Computed values

At the r2SCAN level, Pb7S6Se [C2/m] (+1% uniaxial strain along [001]) shows a calculated band gap of 0.62 eV.
At the LDA level, B2 AlIr [Pm$\bar{3}$m] (under uniaxial strain of -1% in the [111] direction) (remark: doubtful) shows a density of states within about 0.2 eV of the Fermi level of 0.250 states/eV per atom.
According to PBE, ordered InSb$_{0.5}$As$_{0.5}$ [P$\bar{4}$m2] (P = 4 GPa) has a lattice constant a of 4.423 Å, a lattice constant c of 6.238 Å, a density of 5.802 g/cm³ and a mean distance to the nearest neighbour of 2.676 Å.
At the PBE level, As$_{2}$Hf$_{3}$S$_{3}$ [P$\bar{6}$2m] shows a volume of 20.6 Å³/atom.
According to MACE-MPA-0 (machine-learned potential), BiLaNa [I4/mmm] has an elastic constant C44 of 11.95 GPa.
At the PBEsol level, MgO$_{3}$Zn$_{2}$ [C2/m] (under biaxial strain of +1.5% in the (001) plane, other dimensions fixed) shows a mean distance to the nearest neighbour of 2.139 Å, a shortest distance from O to its first shell of neighbours of 2.130 Å and a longest distance from O to its first shell of neighbours of 2.170 Å.
At the PBEsol level, CaGeHLiO$_{4}$ [P2$_{1}$] shows a density of 3.386 g/cm³, a mean distance to the nearest neighbour of 1.631 Å, a lattice constant a of 5.418 Å, a lattice constant b of 6.677 Å, a lattice constant c of 5.422 Å and a β of the conventional cell of 112.6 °.
At the PBE+rVV10L level, CuAl [P4/mmm] (on the lattice of TiAl) shows a density of states within about 0.2 eV of the Fermi level of 0.425 states/eV per atom.
According to rev-vdW-DF2, GeMgO$_{2}$ [Cmc2$_{1}$] has a hole mass (harmonic mean over directions) of 0.968 m_e.
At the PBEsol level, BaCu2S2 [I4/mmm] shows a bulk modulus of 78 GPa.
At the MACE-MPA-0+D3(BJ) (machine-learned potential) level, Hf$_{3}$N$_{8}$Si$_{3}$ [Pm] (remark: without LO-TO splitting) shows a highest zone-center phonon frequency of 865 cm-1.
According to WC, fluorite-type H$_{2}$La has a density of states within about 0.2 eV of the Fermi level of 0.329 states/eV per atom and a mean Fermi velocity of 4.947 10⁵ m/s.
According to PBEsol, AlCd [R$\bar{3}$m] (remark: doubtful) has a mean Fermi velocity of 13.38 10⁵ m/s.
According to PBE, AsSe$_{3}$Tl$_{3}$ [R3m] (P = 1 GPa) has a volume of 29.7 Å³/atom. As measured, AsSe3Tl3 (R3m) at ambient pressure has a volume of 28.50 Å³/atom (diffraction).
According to LDA, CuIr [P4/mmm] (remark: without LO-TO splitting) has a highest zone-center phonon frequency of 274 cm-1.
At the Tersoff (force field) level, ordered Si$_{0.5}$Ge$_{0.5}$ [P$\bar{3}$m1] ((0001) plane strained biaxially by +1.5%) (remark: without LO-TO splitting) shows a highest zone-center phonon frequency of 486 cm-1. In experiments on Si0.5Ge0.5 (diamond-type random alloy, Fd-3m), the highest zone-centre phonon is 490 cm⁻¹ (film, 300 K, Raman scattering).
At the PET-OMat-S (machine-learned potential) level, MoRu$_{2}$Ti [P4/mmm] shows an elastic constant C44 of 121.2 GPa.
According to PBEsol, Co$_{2}$KO$_{6}$Sc [P4/mmm] has a lattice constant a of 5.388 Å, a lattice constant c of 3.468 Å, a density of 4.914 g/cm³ and a mean distance to the nearest neighbour of 1.971 Å.
According to r2SCAN, TiMoNb3Ru5 [Pm] has a density of states within about 0.2 eV of the Fermi level of 0.596 states/eV per atom.
According to LDA, cubic Co$_{3}$O$_{4}$ has a formation energy of -1.37 eV/atom. In experiments on Co3O4 (Fd-3m), the formation enthalpy is -887.6 kJ/mol (298 K).
At the PBEsol level, CoFe [Pmm2] (-1% biaxial strain in the (001) plane) shows a lattice constant a of 2.755 Å, a lattice constant b of 3.914 Å, a lattice constant c of 7.964 Å, a density of 8.879 g/cm³, a mean distance to the nearest neighbour of 2.393 Å and a shortest distance from Co to its first shell of neighbours of 2.393 Å. Experimentally, unstrained CoFe (wairauite, Pm-3m) has a density of 8.23 g/cm³ (calculated from X-ray cell).
At the PBE level, NaVP2S7 [C2] shows a largest spin moment on one atom of 1.779 μB.
At the PBE level, zinc-blende AlAs [F-43m] shows a static dielectric constant of 11.6. When it is measured, the static permittivity is 10 (zincblende, low frequency).
At the PBE+D3(BJ) level, TaHfSe4 [P-6m2] shows a density of states within about 0.2 eV of the Fermi level of 0.524 states/eV per atom, a shear modulus (Hill average) of 31.85 GPa, a Young's modulus (Hill average) of 77.62 GPa, an elastic constant C11 of 143.9 GPa, an elastic constant C12 of 48.61 GPa and an elastic constant C13 of 8.36 GPa.
At the PBEsol level, Ba$_{3}$In$_{2}$O$_{6}$ [I4/mmm] (under uniaxial strain of +1.2% in the [001] direction) shows a volume of 17.2 Å³/atom. As measured, unstrained Ba3In2O6 (I4/mmm) has a volume of 17.33 Å³/atom (diffraction).
At the LDA level, ordered ZnS$_{0.5}$Se$_{0.5}$ [P3m1] ((0001) plane strained biaxially by +0.75%) shows a lowest optical phonon at the zone centre (negative if imaginary) of 61.20 cm⁻¹, a mean electronic relative permittivity of 6.662 and a long-wavelength refractive index (mean over directions) of 2.581.
According to MACE-MPA-0 (machine-learned potential), AgAuSb [P4/nmm] has a volume of 22.2 Å³/atom.
According to LDA, Cr3Ge2 [P-6m2] has a lowest optical phonon at the zone centre (negative if imaginary) of 107.3 cm⁻¹.
At the GFN1-xTB (tight binding) level, ordered Ge$_{0.25}$Si$_{0.75}$ [R3m] ((0001) plane strained biaxially by +1%) shows a volume of 22.9 Å³/atom.
At the PBE0@PBE level, GaAl2PAs2 [I-4m2] (+2% biaxial strain in the (001) plane) shows a calculated smallest direct gap of 2.366 eV.
According to PBEsol, fluorite-type SiO2 [Fm-3m] has a volume of 7.9 Å³/atom. In the lab, SiO2 (P3221) shows a volume of 12.56 Å³/atom (diffraction).
According to vdW-DF-C09, h-BN (under uniaxial strain of -1% in the [1$\bar{1}$00] direction) has a volume of 8.5 Å³/atom. In the lab, unstrained BN (P63/mmc) shows a volume of 9.04 Å³/atom (diffraction).